Calculated properties

Within r2SCAN meta-GGA, brannerite-type zinc metavanadate is found to have a volume of 11.1 Å³ per atom. When ZnV2O6 (C2) is measured, the volume is 11.07 Å³/atom (diffraction).
Within G0W0@r²SCAN (with r²SCAN's spin-orbit coupling added), Bi3 F13 I2 Sb2 (space group Cc, #9) is found to have a theoretical least direct gap by G0W0 with spin-orbit coupling of 4.01 eV and a theoretical excess of the least direct gap over the band gap by G0W0 with spin-orbit coupling of 0.40 eV.
Ag1 As2 In3 S2 (space group P-4m2, #115) was studied in the study of doping limits (r²SCAN+rVV10, against HSE06's band edges), where its n-type doping limit below the conduction-band bottom equals -0.64 eV and its p-type doping limit above the valence-band top equals 0.52 eV.
Ba1 Fe3 Ga3 (space group P21/m, #11) was studied in DFT (PBEsol), where its shear modulus equals 38 GPa and its Young's modulus equals 97 GPa.